First-principles data

Calculations on an ordered Ge<sub>0.75</sub>Si<sub>0.25</sub>(10-10) slab (No. 186) (hydrogen-terminated film, 7.0 Å thick) with DFT (PBE) yield a distance between the film's outermost nuclei other than H of 5.731 Å and a shortest distance between two atoms other than H of 2.417 Å.
Calculations on a (11-20) slab of akimotoite (MgSiO<sub>3</sub>) (4.7 Å thick film) with DFT-LDA yield an ionization energy of 6.95 eV.
Calculations on the neutral point defect Cl<sub>i</sub> in CaFCl (No. 129) (24-atom supercell at +0.75% (001) epitaxial strain) with r2SCAN meta-GGA (remark: doubtful: the moment doesn't fit the electron count, so bands are partly filled on this k-mesh) yield a net spin moment of the cell of 0.500 μB and a largest spin moment on one atom of 0.172 μB.
Calculations on Pt<sub>2</sub>LaGeSi (No. 25) with PET-OMat-S (machine-learned potential) yield a shear modulus (Hill average) of 33.63 GPa and a Young's modulus (Hill average) of 92.83 GPa.
With DFT-LDA, we obtain for a VGe<sub>2</sub>(0001) slab (No. 180) (8.8 Å thick film) (remark: doubtful: it includes the strain energy of another functional's geometry) a surface energy of 1.90 J/m2.
Calculations on a two-dimensional structure of BN (No. 42) (thickness of 5 layers) with rev-vdW-DF2 yield an electron affinity of 1.76 eV. Measurements on BN (cubic, F-43m) find an electron affinity of -0.3 eV.
Calculations on the neutral point defect V<sub>P</sub> (site 3 of 5) in Ga<sub>4</sub>In<sub>3</sub>P<sub>5</sub>As<sub>2</sub> (No. 8) (supercell size: 28 atoms, reference: pure elements) with DFT (PBE) yield a defect formation energy of 2.46 eV.
With DFT (PBE), we obtain for ordered InSe<sub>0.5</sub>S<sub>0.5</sub> (No. 31) a transverse speed of sound in a polycrystal of 1.685 km/s and an elastic Debye temperature of 183.7 K.
Calculations on a TiGeO<sub>4</sub>(010) slab (No. 65) (9.6 Å thick film) with WC yield an ionization energy of 7.40 eV.
With DFT (PBEsol), we obtain for a Sn<sub>2</sub>Al<sub>2</sub>FeMn(001) slab (No. 115) (6.0 Å thick film) a calculated band gap of 0.00 eV.
Calculations on a (111)-cut slab of Au<sub>3</sub>Li (~9 Å thick, outermost Au replaced by Al) with vdW-DF-C09 yield a density of states within about 0.2 eV of the Fermi level of 0.366 states/eV per atom.
With revPBE, we obtain for ordered InGaMg<sub>0.5</sub>Cd<sub>0.5</sub>O<sub>4</sub> (No. 8) (remark: doubtful: it includes the strain energy of another functional's geometry) an energy of formation of -1.59 eV/atom.
Calculations on a ZnTi<sub>2</sub>Si(110) slab (No. 47) (6.7 Å thick film) with DFT (PBEsol) yield a density of states within about 0.2 eV of the Fermi level of 1.169 states/eV per atom.
With BLYP, we obtain for the (001) surface of LaAsO3 (P21/m) (6.1 Å film) an electron affinity of 1.53 eV.
With DFT-LDA, we obtain for the neutral point defect N<sub>i</sub> in auricupride (Cu<sub>3</sub>Au) (32-atom host supercell, Au-rich regime) (remark: doubtful: it includes the strain energy of another functional's geometry) a defect formation energy of 0.24 eV.
Calculations on the neutral point defect F<sub>i</sub> in InAlSc<sub>4</sub>N<sub>6</sub> (No. 12) (cell size N<sub>atoms</sub> = 48) with r²SCAN0 yield a calculated widest gap near the Fermi level of 2.728 eV, a calculated gap between filled and empty levels of 2.728 eV, a net spin moment of the cell of 1 μB and a largest spin moment on one atom of 0.533 μB.
With DFT (PBE), we obtain for AlGa<sub>2</sub>In<sub>3</sub>P<sub>6</sub> (No. 8) a lattice constant a of 15.03 Å, a lattice constant b of 4.038 Å and a lattice constant c of 9.674 Å.
Calculations on cubic SnBaO<sub>3</sub> with MACE-MPA-0+D3(BJ) (machine-learned potential) yield a longitudinal speed of sound in a polycrystal of 6.050 km/s, a transverse speed of sound in a polycrystal of 3.530 km/s and an elastic Debye temperature of 479.4 K. Measurements on SnBaO3 (Pm-3m) find a longitudinal speed of sound of 6373 m/s (cubic, ceramic, ultrasonic pulse-echo), a transverse speed of sound of 3814 m/s (ceramic, 95% dense, ultrasonic pulse-echo) and a Debye temperature of 522 K (polycrystal, 95% dense, from elastic constants, ultrasonic pulse-echo sound speeds).
With DFT (PBEsol), we obtain for an YLa(10-10) slab (No. 194) (12.7 Å thick film) a work function of 3.25 eV.
Calculations on a fcc Co(111) slab (14.0 Å thick film) with DFT-LDA yield a calculated band gap of 0.00 eV. Experimentally, bulk Co (A1, Fm-3m) has a band gap of 0 eV (metallic, no gap).
Calculations on As substituting for Se (next to 4 Zn) in MgZn4Se3Te2 (Cm) (16.7% As) with r2SCAN meta-GGA yield a lattice constant a of 13.86 Å, a lattice constant b of 4.108 Å, a lattice constant c of 10.30 Å, a mean distance from the doped site to its 4 nearest neighbours of 2.404 Å and a change in volume per atom of -0.357 %.
Calculations on ordered Mg<sub>0.5</sub>Cd<sub>0.5</sub>SeO<sub>4</sub> (No. 12) with MACE-MPA-0 (machine-learned potential) yield a bulk modulus of 53 GPa.
With rev-vdW-DF2, we obtain for a two-dimensional structure of NiPtS<sub>2</sub> (No. 160) (thickness of 2 layers) (remark: doubtful) a work function of 5.41 eV.
Calculations on Zr<sub>2</sub>Hf<sub>2</sub>C<sub>3</sub>N (No. 166) with DFT (PBEsol) yield a density of states within about 0.4 eV of the Fermi level of 0.169 states/eV per atom.
Calculations on TiTaSi2 (Immm) with DFT (PBE) yield a volume of 15.3 Å³/atom.
With r2SCAN meta-GGA, we obtain for the neutral point defect V<sub>Sc</sub> (site 3 of 3) in ordered Sc<sub>0.6</sub>Al<sub>0.2</sub>In<sub>0.2</sub>N (No. 8) (supercell size: 30 atoms, reference: pure elements) (remark: doubtful: it includes the strain energy of another functional's geometry) a defect formation energy of 9.63 eV.
With DFT (PBEsol), we obtain for a SnInCu<sub>2</sub>Au<sub>2</sub>(100) slab (No. 107) (8.0 Å thick film) a surface energy of 1.02 J/m2.
With TPSS, we obtain for As substituting for O (5-fold site) in BaSrTi2O6 (I4mm) (16.7% As) a net spin moment of the cell of 0.929 μB and a largest spin moment on one atom of 0.346 μB.
Calculations on Ta<sub>3</sub>Hf<sub>2</sub> (No. 12) with rev-vdW-DF2 yield a volume of 19.5 Å³/atom.
With DFT (PBEsol), we obtain for the point defect Pt<sub>Cr</sub> in CrNaSe<sub>2</sub> (No. 166) (14.3% Pt doping) (remark: doubtful: the moment doesn't fit the electron count, so bands are partly filled on this k-mesh) a net spin moment of the cell of 17.96 μB and a largest spin moment on one atom of 2.797 μB.
Calculations on the neutral point defect V<sub>N</sub> (next to 3 Mo and 3 W) in MoW<sub>2</sub>N<sub>3</sub> (No. 187) (cell size N<sub>atoms</sub> = 24) with DFT (PBE) yield a density of states within about 0.4 eV of the Fermi level of 0.462 states/eV per atom.
Calculations on a (001) film of YN (about 15 Å thick, with La for the outermost Y) with PBE0@PBE (remark: doubtful) yield a calculated band gap of 1.77 eV.